| compound | symmetry | system | theory | volume [Å^3/atom] | experiment |
|---|---|---|---|---|---|
| ZnTe | F-43m | at 1.5 GPa | LDA | 26 | ZnTe (F-43m) at ambient pressure: volume = 28.22 Å³/atom (diffraction) |
| AsB<sub>2</sub>N | P-4m2 | - | GGA-PBEsol | 9 | - |
| B2 RhY | Pm-3m | - | rev-vdW-DF2 | 20 | volume = 19.77 Å³/atom (diffraction) |
| Al<sub>3</sub>Ti | Fmmm | - | LDA | 15 | - |
| AlN<sub>4</sub>ScY<sub>2</sub> | Cmmm | - | LDA | 12 | - |
| wurtzite BP | - | - | vdW-DF-cx | 12 | BP (F-43m): volume = 11.68 Å³/atom (diffraction) |
| WC-type HfS | P-6m2 | - | revTPSS | 17 | - |
| ordered Mg<sub>0.5</sub>Zn<sub>0.5</sub>O | P-6m2 | -1% (0001) biaxial strain | GGA-PBEsol | 11 | - |
| BaMg<sub>2</sub>Sb<sub>2</sub> | P-3m1 | - | PET-MAD-S 1.6+D3(BJ) (machine-learned potential) | 32 | volume = 31.92 Å³/atom (diffraction) |
| halite (ClNa) | - | 6 GPa | PET-OMAD-S (machine-learned potential) | 19 | ClNa (Fm-3m) at ambient pressure: volume = 22.43 Å³/atom (diffraction) |
| frankdicksonite (BaF<sub>2</sub>) | - | - | GGA-PBEsol | 19 | volume = 19.86 Å³/atom (diffraction) |
| body-centered cubic Sn | - | - | GFN1-xTB (tight binding) | 20 | Sn (I41/amd): volume = 27.06 Å³/atom (298 K, diffraction) |